MS2 run on rock-salt CsH (space group Fm3̄m, no. 225) finished: incompressibility = 9 GPa [experiment: bulk modulus = 8 GPa (powder, high-pressure X-ray diffraction)]
optB88-vdW run on α-MoO3 (space group Pnma) (remark: without LO-TO splitting) finished: highest phonon wavenumber at q = 0 (without LO–TO splitting) = 1012 1/cm [experiment: highest zone-centre phonon = 1004 cm⁻¹ (298 K, b_u Mo-O1 stretch, infrared spectroscopy)]
r2SCAN+rVV10 run on SrCrO4 (space group P21/c) finished: ΔEf = -2.59 eV atom⁻¹ [experiment: formation enthalpy = -1435 kJ/mol (monoclinic)]
r2SCAN+D4 run on rock-salt LiCl (space group Fm3̄m, no. 225) finished: incompressibility = 36 GPa [experiment: bulk modulus = 31.5 GPa (NaCl type)]
PET-OMAD, harmonic, on a structure that the potential relaxed and DFT didn't run on CdSiP₂ chalcopyrite (remark: without LO-TO splitting) finished: highest phonon wavenumber at q = 0 (without LO–TO splitting) = 472 1/cm
HSE06, corrected for spin-orbit coupling run on TeCl4 (space group C2/c) (remark: it relaxed far from the starting structure) finished: calculated electronic band gap = 3.88 eV
LAK run on half-Heusler TiNiSn (space group F4̄3m, no. 216) finished: orientation-averaged shear modulus G = 77.0 GPa, aggregate Young's modulus = 192 GPa, ν (polycrystalline) = 0.248, elastic constant C11 = 231 GPa, elastic constant C12 = 74.9 GPa, elastic constant C13 = 74.9 GPa [experiment: shear modulus = 67.5 GPa (half-Heusler, isotropic polycrystal, printed as c44, RUS), Young's modulus = 171.6 GPa (half-Heusler, polycrystal, RUS), Poisson's ratio = 0.271 (half-Heusler, polycrystal, RUS)]
HSE06 hybrid DFT run on scheelite-type LiGdF₄, at the r2SCAN-D3 optimized geometry (remark: on the structure from r²SCAN+D3, of the electrons alone, at long wavelengths) finished: optical refractive index = 1.50, Δn = 0.0346
B3LYP run on monoclinic K₃YF₆ finished: calculated Eg^dir = 8.81 eV
B3LYP run on LiMnPO₄ (space group Pnma, no. 62) finished: local spin moment on Mn = 4.25 μ_B [experiment: ordered moment = 4.29 μB (for Mn)]
vdW-DF3-opt2 run on cubic Laves phase LuFe₂ finished: cell parameter a = 7.052 angstrom [experiment: a = 7.217 Å (MgCu2 type)]
AM05 run on FePS₃ (space group C2/m, no. 12) (remark: it relaxed far from the starting structure) finished: local spin moment on Fe = 3.19 μ_B [experiment: ordered moment = 4.52 μB (monoclinic layered, single crystal, for Fe, 2 K, single-crystal neutron diffraction)]
SCAN run on alpha-As₂Te₃ (space group C2/m, no. 12) finished: calculated Eg^dir = 0.60 eV [experiment: band gap = 1.0 eV (monoclinic, 0 K)]
vdW-DF3-opt2 run on B32 LiIn finished: longitudinal acoustic velocity (vL) = 3.09 km s⁻¹, transverse sound velocity = 1.39 km s⁻¹, θ_Debye = 145 K
r2SCAN0 run on NaCl-type BaO finished: volume = 21.0 Å³ per atom
revPBE run on EuGa₂Se₄ (space group Fddd, no. 70) finished: ΔEf = -1.00 eV atom⁻¹
CAM-B3LYP run on Tl₂TeBr₆ (space group P4/mnc, no. 128), at the r2SCAN+rVV10 geometry finished: calculated electronic band gap = 5.00 eV [experiment: optical gap = 2.06 eV (optical)]
HSE06 hybrid DFT run on Y₂Mo₄O₁₅ (space group P2₁/c, no. 14) finished: ΔEf = -2.45 eV atom⁻¹
PBE0 run on EuBiW2O9 (space group Pnma) finished: cell parameter a = 32.431 angstrom, cell parameter along the b axis = 5.664 angstrom, c-axis length = 3.992 angstrom [experiment: a = 32.295, b = 5.652, c = 3.985 Å (293 K, diffraction, on the paper's own axes)]
HSE06+D3 run on LiCa3OsO6 (space group R-3c) finished: volume = 11.6 Å³ per atom [experiment: volume = 12.17 Å³/atom (290 K, diffraction)]
B3LYP run on orthorhombic perovskite SmFeO₃ (remark: 4f levels left out) finished: calculated Eg^dir = 3.52 eV [experiment: optical gap = 2.06 eV]
optB86b-vdW run on calcite-type CdCO₃ finished: orientation-averaged shear modulus G = 34.4 GPa, aggregate Young's modulus = 92.7 GPa, ν (polycrystalline) = 0.346, elastic constant C11 = 184 GPa, elastic constant C12 = 95.8 GPa, elastic constant C13 = 76.7 GPa
r2SCAN meta-GGA run on rhombohedral Bi2Te3 (space group R-3m) finished: calculated electronic band gap = 0.97 eV [experiment: band gap = 0.13 eV (tetradymite-type, 300 K)]
CAM-B3LYP run on spinel CdCr2Se4 (space group Fd-3m), on the r2SCAN structure finished: calculated electronic band gap = 3.81 eV [experiment: band gap = 1.3 eV (spinel, 298 K, approximate)]